Simulation summary

Within r2SCAN, Ra2BeF6 (space group Fm-3m) is found to have a volume per atom of 15 A^3/atom.
dibarium nitride (space group P-3m1) was studied in r2SCAN, where its volume per atom equals 36 A^3/atom. Experiment gives Ba2N (R-3m) a volume of 35.03 Å³/atom (293 K, diffraction).
Within r2SCAN, Na2LiPd4In (space group P4/mmm) is found to have a volume per atom of 17 A^3/atom.
Ba4O3(O2) (space group Pm) was studied in r2SCAN, where its volume per atom equals 20 A^3/atom.
Rb2Cr2O7 (space group C2/c) was studied in r2SCAN+rVV10, where its volume per atom equals 17 A^3/atom. In experiments on it, the volume is 17.69 Å³/atom (diffraction).
Rh3Pb2Sn (space group P6/mmm) was studied in r2SCAN, where its volume per atom equals 20 A^3/atom.
CaSiO3 (space group Cmcm) was studied in r2SCAN, where its volume per atom equals 13 A^3/atom. In experiments on CaSiO3 (P-1), the volume is 12.56 Å³/atom (diffraction).
Tc2O5F4 (space group P-1) was studied in r2SCAN+rVV10, where its volume per atom equals 13 A^3/atom. Measurements on Tc2O5F4 (P21/c) find a volume of 14.42 Å³/atom (133 K, diffraction).
Within r2SCAN, Li3Zn (space group Fm-3m) is found to have a volume per atom of 16 A^3/atom.
Within r2SCAN, LaRh (space group P63/mmc) is found to have a volume per atom of 25 A^3/atom.
ordered Ga0.5Al1.5O3 (space group R3) was studied in r2SCAN, where its volume per atom equals 9 A^3/atom.
NaTlCl4 (space group I-42m) was studied in r2SCAN+rVV10, where its volume per atom equals 28 A^3/atom.